Within DFT (r2SCAN), trigonal Mg2Cd2Se3Te (space group P3m1) is found to have a mean electron effective mass of 0.16 m_e.
monoclinic HfVO4 (space group Pc) was studied in DFT-PBEsol, where its mean distance from the V site to its 7 nearest neighbours equals 2.103 Å.
Ga3AlP3As (space group Amm2) (-1.2% uniaxial strain along [100]) was studied in GFN1-xTB (tight binding), where its energy relative to the unstrained cell equals 0.967 meV/atom and its uniaxial stress, positive in tension equals -1.184 GPa.
cubic lead titanium oxide (PbTiO3) (space group Pm-3m) (at 5 gigapascals) was studied in DFT-PBE, where its bulk modulus equals 194 GPa. In the lab, PbTiO3 (P4mm) at ambient pressure shows a bulk modulus of 81.56 GPa.
rutile (titanium(IV) oxide) (+1.5% biaxial strain parallel to (100), zero out-of-plane strain) was studied in DFT-PBEsol, where its energy relative to the unstrained cell equals 7.274 meV/atom and its mean in-plane stress, positive in tension equals 7.812 GPa.
monoclinic NiPS4 (space group C2/m) was studied in optB88-vdW, where its net magnetic moment equals 0.1 μB/atom.
Co4NiGe10 (space group I4/mmm) was studied in SevenNet-l3i5 (machine-learned potential), where its shear modulus (Hill average) equals 21.16 GPa, its Young's modulus (Hill average) equals 59.84 GPa, its elastic constant C11 equals 147.6 GPa, its elastic constant C12 equals 95.02 GPa, its elastic constant C13 equals 105.1 GPa and its elastic constant C33 equals 139.5 GPa.
Within SCAN, monoclinic nickel monoaluminide (NiAl) (space group C2/m) ((010) plane strained biaxially by -1%) is found to have a density of states within about 0.2 eV of the Fermi level of 0.483 states/eV per atom.
Within DFT (LDA), tetragonal Ga2Al3SbAs4 (space group I-4m2) (remark: doubtful: it includes the strain energy of another functional's geometry) is found to have a formation energy of -0.3 eV/atom.
Within DFT-PBEsol, orthorhombic trilithium vanadate (Li3VO4) (space group Pnma) is found to have a calculated smallest direct gap of 3.904 eV. Experiment gives Li3VO4 (Pmn21) an optical gap of 3.87 eV (single crystal, UV-visible transmission edge).
cubic dilithium tungstate (Li2WO4) (space group Fd-3m) was studied in HSE06@PBE, where its calculated band gap equals 6.6 eV. In experiments on Li2WO4 (R-3), the optical gap is 3.5 eV (indirect-transition Tauc fit, Kubelka-Munk Tauc plot).
Within DFT-PBE, triclinic CdV2P4O14 (space group P-1) is found to have a formation energy of -2.2 eV/atom.
PtSi2C2Sn (space group Imm2) (+1% uniaxial strain along [100]) was studied in DFT-PBE, where its energy relative to the unstrained cell equals 1.242 meV/atom and its uniaxial stress, positive in tension equals 2.742 GPa.
Within MACE-MPA-0 (machine-learned potential), monoclinic YSc2Al3N6 (space group Cm) is found to have a lowest optical phonon at the zone centre (negative if imaginary) of 114.8 cm⁻¹.
orthorhombic Sn3GeO8 (space group Pmm2) was studied in WC (remark: doubtful: it includes the strain energy of another functional's geometry), where its formation energy equals -1.6 eV/atom.
Within PBEsol+D3, KRbInAgCl6 (space group F-43m) (remark: doubtful: it includes the strain energy of another functional's geometry) is found to have a formation energy of -1.6 eV/atom.
hexagonal Ru6MoSi6 (space group P6/mmm) was studied in DFT-PBEsol, where its formation energy equals -0.3 eV/atom.
tetragonal Zr2OsCu (space group P4/mmm) (uniaxial ε_[110] = +1.6%, ε⊥ = 0) was studied in DFT-PBE, where its energy relative to the unstrained cell equals 3.195 meV/atom and its uniaxial stress, positive in tension equals 3.777 GPa.
hexagonal SrCaO2 (space group P-6m2) (uniaxial strain ∥ [1-100]: +1%) was studied in PBE0@PBE, where its calculated band gap equals 5.6 eV.
Within DFT (r2SCAN), trigonal SnTi3O8 (space group P3m1) (remark: doubtful: it includes the strain energy of another functional's geometry) is found to have a formation energy of -2.7 eV/atom.
Within DFT (r2SCAN), trigonal Nb2Ti3W3N8 (space group P3m1) ((0001) plane strained biaxially by +3%) is found to have a density of states within about 0.4 eV of the Fermi level of 0.340 states/eV per atom, an energy relative to the unstrained cell of 39.57 meV/atom and a mean in-plane stress, positive in tension of 19.90 GPa.
cubic TiPt4Al (space group F-43m) was studied in MACE-MPA-0 (machine-learned potential), where its volume equals 17 Å³/atom.
orthorhombic CdSn2ZnO4 (space group Imm2) (at 3 gigapascals) was studied in r²SCAN+D3(BJ) (remark: doubtful), where its hole mass (harmonic mean over directions) equals 0.451 m_e.
Within SevenNet-0 (machine-learned potential), cubic iridium triantimonide (IrSb3) (space group Im-3) (uniaxial strain ∥ [111]: -2.4%) is found to have a volume of 26 Å³/atom. When unstrained IrSb3 (Im-3) is measured, the volume is 24.76 Å³/atom (diffraction).
Within GFN1-xTB (tight binding), trigonal WSSe (space group P-3m1) (uniaxial ε_[11-20] = +2%, ε⊥ = 0) is found to have a hole mass (harmonic mean over directions) of 0.702 m_e, an energy relative to the unstrained cell of 4.071 meV/atom and a uniaxial stress, positive in tension of 3.535 GPa.
cubic CsLi2Sb (space group Fm-3m) was studied in SCAN, where its mean electron effective mass equals 0.38 m_e.
cubic boron antimonide (BSb) (space group F-43m) was studied in PBE+D3(BJ), where its static dielectric constant equals 12.
Within DFT-PBE, monoclinic Ba4Zn2AsPBi2 (space group Cm) is found to have a calculated band gap of 0.4 eV.
monoclinic ScInGaN3 (space group Cm) was studied in DFT (LDA), where its mean electron effective mass equals 0.19 m_e.
Within DFT-PBE, rhombohedral potassium lutetium sulfide (KLuS2) (space group R-3m) is found to have a volume of 25 Å³/atom. Measurements on it find a volume of 24.61 Å³/atom (301 K, diffraction).
Cd4S2TeSe (space group P4mm) was studied in PET-OMAD-S (machine-learned potential) (remark: doubtful: it includes the strain energy of another functional's geometry), where its formation energy equals -0.4 eV/atom.
Within PET-OMAD-S (machine-learned potential), hexagonal germanium(II) telluride (GeTe) (space group P-6m2) is found to have a formation energy of 0.1 eV/atom. In the lab, GeTe (R3m) shows a formation enthalpy of -33.5 kJ/mol.